Calculated properties

BaSiOS2 (space group P2_12_12_1)
functional: GGA-PBE
density: 3.30 g/cm^3
energy relative to the most stable decomposition products: 9 meV per atom
cohesive energy per atom: 5.12 eV/atom

BeCr2S4 (space group Pnma)
functional: HSE
largest site-resolved magnetic moment: 2.85 μ_B
net magnetization: 0.61 T

K2NaAlF6 (space group Fm-3m)
functional: evGW0
calculated band gap E_g: 12.78 eV

LiLa2BiI6 (space group Cm)
functional: r²SCAN+D4
total magnetic moment per atom: 0.00 μB per atom

NaSrAs (space group P-62m)
functional: GGA-PBE
mean atomic volume: 27.6 Å3/atom
measured: volume 27.04 Å³/atom (diffraction)

KVS2 (space group Pna2_1)
functional: r²SCAN
mean atomic volume: 26.2 Å3/atom

Ca4MnBN6 (space group I-42m)
functional: r²SCAN
mean atomic volume: 16.2 Å3/atom

Cs2HgSnTe4 (space group I-42m)
functional: r²SCAN+rVV10
density: 5.86 g/cm^3
cohesive energy per atom: 2.70 eV/atom

cubic antiperovskite Ni3ZnN
functional: GGA-PBE
elastic shear modulus: 69 GPa
elastic modulus (E): 186 GPa

W3S16 (space group P1)
functional: r²SCAN+rVV10
formation energy per atom: -0.38 eV/atom

cotunnite-type EuCl2
functional: r²SCAN+rVV10
calculated E_g (direct): 1.23 eV

NaAlSBr2 (space group Ima2)
functional: r²SCAN
density: 2.87 g/cm^3
cohesive energy per atom: 3.49 eV/atom

Na2ZrGe2O7 (space group C2/c)
functional: r²SCAN
calculated E_g (direct): 4.44 eV

NpOs2 (space group Fd-3m)
functional: GGA-PBE
largest site-resolved magnetic moment: 3.07 μ_B
net magnetization: 0.00 T
absolute spin polarisation at the Fermi level: 0.0 %
lowest energy among non-FM spin configurations, referenced to FM: -10 meV per magnetic atom
measured: ordered moment 0.4 μB (polycrystal, for Np, Mössbauer hyperfine field), saturation moment per atom 0.13 μB (Laves)

Sr3Fe3O8 (space group Cm)
functional: r²SCAN+U+rVV10
total magnetic moment per atom: 0.29 μB per atom

RbCu4SeS3 (space group P-6m2)
functional: r²SCAN
density: 4.91 g/cm^3
energy relative to the most stable decomposition products: 89 meV per atom
cohesive energy per atom: 3.50 eV/atom
total density of states (TDOS) at E_F: 0.27 per eV per atom